Computed values

At the DFT-PBEsol level, Zn3P2 (space group No. 206) shows a mean atomic volume of 17.9 Å³/atom. Experiment gives Zn3P2 (P42/nmc) a volume of 18.59 Å³/atom (diffraction).
At the PET-OMAD-S (machine-learned potential) level, CaIr2 (space group No. 227) (in the SrIr2 lattice) (remark: without LO-TO splitting) shows an ω_max(Γ) of 211 cm⁻¹.
At the LAK level, HfNb2TiO8 (space group No. 35) ((010)-plane biaxial strain: +4.5%, cell clamped out of plane) shows a spin polarization near the Fermi level of 92.77 % and a largest on-site spin moment of 0.843 Bohr magnetons.
At the PET-OMat-S (machine-learned potential) level, Zn7Se2Te5 (space group No. 160) shows a polycrystalline shear modulus in the Voigt-Reuss-Hill approximation of 21.46 GPa, an aggregate Young's modulus Y (VRH) of 55.48 GPa, a c11 of 78.51 GPa, a c12 of 30.69 GPa, a c13 of 23.67 GPa and a c33 of 87.61 GPa.
According to DFT-r2SCAN, a nanosheet of CaH4MgO4 (in the CaH4CdO4 lattice) has an IP of 5.09 eV.
At the DFT-r2SCAN level, Mg5In (space group No. 189) (+2.4% biaxial strain parallel to (0001)) (remark: doubtful) shows a N(E) within ~0.2 eV of E_F of 0.399 states/eV per atom.
At the PBE+D3(BJ) level, WSTe (space group No. 160) (P = 1 GPa) shows a lowest q = 0 optical phonon frequency ν_opt (minus sign if imaginary) of 153.9 cm⁻¹, a direction-averaged optical dielectric constant of 15.38 and a direction-averaged n(0) of 3.921.
According to DFT-r2SCAN, LuTaO4 (space group No. 115) has a directionally averaged hole effective mass (harmonic mean) of 1.497 m_0.
According to WC, rock-salt ZrC (space group Fm-3m) has a D(E_F) of 0.155 states/eV per atom and an average v_F of 5.347 10⁵ m/s.
According to r²SCAN0, cubic perovskite SrSnO3 has a calculated band gap of 4.39 eV. In experiments on SrSnO3 (perovskite, Pnma), the optical gap is 4.06 eV.
According to DFT-PBEsol, MgZn5STe5 (space group No. 156) has a c13 of 29.64 GPa, a c33 of 98.59 GPa, a c44 of 15.41 GPa, a VRH Poisson's ratio of 0.322, a longitudinal wave velocity of the polycrystalline aggregate of 3.828 km/s and a speed of sound (shear waves, polycrystal) of 1.962 km/s.
According to PET-OMAD-S+D3(BJ) (machine-learned potential), TiSn3S4Se4 (space group No. 156) has a mean atomic volume of 21.6 Å³/atom.